First-principles data

formula	space group	system	theory	remark	result	experiment
monoclinic EuGa	C2/m	(001) face, 5.2 Å film	PBEsol	-	work function 2.7 eV	-
Sc2Ga3AlN6	C2/m	(100) surface, 4.5 Å film	r²SCAN+SOC	-	E_surf 2.5 J/m^2	-
L10 NiFe	-	(110) face, 3.5 Å film	PBEsol	-	work function 4.8 eV	-
trigonal RuNiCu8Al2	P3m1	Au dopant on a Ni site (Au_Ni), 1 in 4	optB88-vdW	-	mean density of states in a window of roughly ±0.4 eV centred on EF 0.524 states/eV per atom	-
cubic Cd3CoO4	Pm-3m	-	PET-OMat-S (machine-learned potential)	not the ground state	volume per atom 13 A^3/atom	-
In6GaAlN8	Pm	neutral N vacancy (site 8 of 8), 32-atom cell, from the pure elements	vdW-DF2	doubtful: it includes the strain energy of another functional's geometry	formation enthalpy 0.9 eV	-
monoclinic Zr5P2Se4	C2/m	-	r2SCAN	-	mean density of states in a window of roughly ±0.4 eV centred on EF 0.327 states/eV per atom	-
monoclinic Y4BiAsTe2	P2/m	-	PBEsol	-	mean density of states in a window of roughly ±0.4 eV centred on EF 0.378 states/eV per atom	-
tetragonal TiVAs	P4/nmm	(100) face, 8.9 Å film	r2SCAN	-	average nearest-neighbor distance 2.529 angstrom; slab thickness between the outermost nuclei 7.372 angstrom; shortest interatomic distance 2.457 angstrom	-
tetragonal SrNbIr	P4/nmm	-	PBEsol	-	wavenumber of the lowest-lying optical phonon at the Brillouin zone centre (negative if imaginary) 77.97 cm-1	-
trigonal Hf8C3As2N3	P-3m1	-	LDA	doubtful: it includes the strain energy of another functional's geometry	ΔEf -1.4 eV per atom	-
tetragonal Na3CoO2	P4_2/mnm	Li dopant on a Na site (Li_Na) (11-fold site), 1 in 24	HLE16	-	total magnetization of the cell 16 μ_B; largest local spin magnetic moment μ_spin 1.975 μ_B	-
tetragonal Y5AgIn4	P4/mmm	Cd dopant on an In site (Cd_In) (14-fold site), 1 in 16	vdW-DF3-opt2	-	mean density of states in a window of roughly ±0.4 eV centred on EF 0.756 states/eV per atom	-
tetragonal W5GeSi9	I4mm	Ti dopant on a W site (Ti_W) (site 3 of 5), 20% Ti	PBEsol	-	mean density of states in a window of roughly ±0.4 eV centred on EF 0.218 states/eV per atom	-
orthorhombic CoPt5Ni6	Immm	(001) face, 11.2 Å film	EAM (force field)	-	E_surf 2.5 J/m^2	-
hexagonal Zr6RuSn2	P-62m	neutral H at an interstitial site (H_i), 27-atom cell, from the pure elements	SOGGA	doubtful: it includes the strain energy of another functional's geometry	formation enthalpy -0.9 eV	-
orthorhombic Zr2Ru3PdSi3	Amm2	(010) face, 16.3 Å film	r²SCAN+D3(BJ)	-	E_surf 2.8 J/m^2	-
orthorhombic Sn2GeSi	I2_12_12_1	Sb dopant on a Sn site (Sb_Sn) (next to 2 Ge and 2 Sn), 1 in 16	r2SCAN	-	unit-cell parameter a 6.090 angstrom; b-axis length 6.103 angstrom; lattice constant c 12.03 angstrom; average distance from the dopant site to its 4 nearest neighbors 2.795 angstrom; ΔV/V (per-atom volumes) 0.692 %	-
monoclinic Ba2LaTaO6	C2/m	In dopant on a Ta site (In_Ta), 1 in 4	r2SCAN	-	unit-cell parameter a 10.58 angstrom; b-axis length 6.110 angstrom; lattice constant c 6.185 angstrom; average distance from the dopant site to its 6 nearest neighbors 2.133 angstrom; ΔV/V (per-atom volumes) 0.955 %	-
tetragonal HgPb4Se4Te	I4mm	-	PET-OMAD-S (machine-learned potential)	-	volume per atom 28 A^3/atom	-
tetragonal CsKSe	P4/nmm	-	evGW0@r²SCAN	-	computed Eg 3.4 eV	-
trigonal BaCaAg2Zn2	P-3m1	(11-20) face, 9.3 Å film	r2SCAN	-	average nearest-neighbor distance 2.840 angstrom; slab thickness between the outermost nuclei 7.130 angstrom; shortest interatomic distance 2.611 angstrom	-
proustite Ag3AsS3	-	-	r2SCAN	-	computed Eg 1.3 eV	optical gap 2.01 eV (with the transitions taken as indirect, at an unstated temperature, from a Tauc plot)
Cu3AsSe4	P-43m	P substituting for As, 1 in 8	r²SCAN+SOC	-	mean density of states in a window of roughly ±0.4 eV centred on EF 0.406 states/eV per atom	-
hexagonal SrPt2Si	P6_222	(11-20) face, 10.3 Å film	r²SCAN+SOC	-	mean density of states in a window of roughly ±0.2 eV centred on EF 0.319 states/eV per atom	-
rhombohedral PtNi3	R-3m	(10-10) face, 6.0 Å film	HSE06	-	work function 4.6 eV	-
Sc3Pt2	-	film, in (10-10) orientation,, about 12 Å thick	LDA	-	computed Eg 0.0 eV	-
rhombohedral HfZr2S3Se3	R3	-	LDA	-	orientationally averaged effective hole mass (harmonic average) 0.275 m₀	-
tetragonal HfCuSn	I4/mmm	Pb dopant on a Sn site (Pb_Sn), 1 in 10	r2SCAN	-	mean density of states in a window of roughly ±0.4 eV centred on EF 0.349 states/eV per atom	-
tetragonal MnFeSi2	P4/mmm	Zn dopant on a Fe site (Zn_Fe), 1 in 8	optPBE-vdW	doubtful: it includes the strain energy of another functional's geometry	substitution energy E_sub 2.2 eV	-
cubic Co2GaGe	Fm-3m	(110) face, 6.1 Å film	PBEsol	-	average nearest-neighbor distance 2.424 angstrom; slab thickness between the outermost nuclei 4.519 angstrom; shortest interatomic distance 2.363 angstrom	-
tetragonal Ba2Ag3Al4Sn	P-4m2	neutral antisite Ag on the Al sublattice (Ag_Al) (site 2 of 3), 30-atom cell	r2SCAN	-	average displacement of first-nearest-neighbor atoms away from the defect site 0.097 angstrom; largest host-atom relaxation distance 0.202 angstrom	-